wurtzite GaAs, +1.5% (0001) biaxial strain
functional: Tersoff (force field)
remark: without LO-TO splitting
highest-frequency Γ mode without LO–TO splitting: 342 cm⁻¹
observed: GaAs (P63mc): highest zone-centre phonon = 267 cm⁻¹ (nanostructure, Raman scattering at room temperature)